Task: estimate the HSE06 hybrid DFT result for hexagonal GaCa3N3 (P6_3/m).
Answer: atomic volume 16.0 Å^3/atom

Task: estimate the r2SCAN+rVV10 result for orthorhombic HgYKSe3 (Cmcm).
Answer: atomic volume 28.0 Å^3/atom

Task: estimate the r2SCAN+rVV10 result for orthorhombic Rh3Zr2Hf (Immm).
Answer: atomic volume 17.7 Å^3/atom

Q: What does r2SCAN+rVV10 give for monoclinic ordered SnTe0.25S0.75 (Pm)?
A: The atomic volume is 26.8 Å^3/atom.

Q: What does r2SCAN meta-GGA give for rhombohedral MnCa4O6 (R-3c)?
A: The atomic volume is 12.2 Å^3/atom.

Task: estimate the r2SCAN+rVV10 result for monoclinic BiLaBa2O6 (C2/m).
Answer: atomic volume 16.9 Å^3/atom

Q: What does r2SCAN+rVV10 give for orthorhombic TiMg4N4 (Cmcm)?
A: The atomic volume is 12.1 Å^3/atom.

Task: estimate the r2SCAN meta-GGA result for rhombohedral ordered Hf0.5Zr1.5C (R-3m).
Answer: atomic volume 17.2 Å^3/atom

Task: estimate the r2SCANh result for cubic Ga16AsN15 (Im-3m).
Answer: atomic volume 9.8 Å^3/atom

Q: What does r2SCAN meta-GGA give for Rb2LiPO4 (Cmc21)?
A: The atomic volume is 15.6 Å^3/atom.
Experiment gives it a volume of 15.45 Å³/atom (296 K, diffraction).

Q: What does r2SCAN meta-GGA give for rhombohedral Co2Mn3 (R-3m)?
A: The atomic volume is 12.3 Å^3/atom.

Q: What does r2SCAN meta-GGA give for Chevrel-phase Mo6DySe8?
A: The atomic volume is 20.5 Å^3/atom.